At the r2SCAN level, ZnSn5 in Cmmm (remark: doubtful: it relaxed to a cell whose proportions differ from the given one's by over 8%) shows a volume of 25.7 Å3/atom.
According to PBEsol, α-cristobalite SiO<sub>2</sub> has a volume of 14.9 Å3/atom. Experiment gives SiO2 (P43212) a volume of 14.27 Å³/atom (diffraction).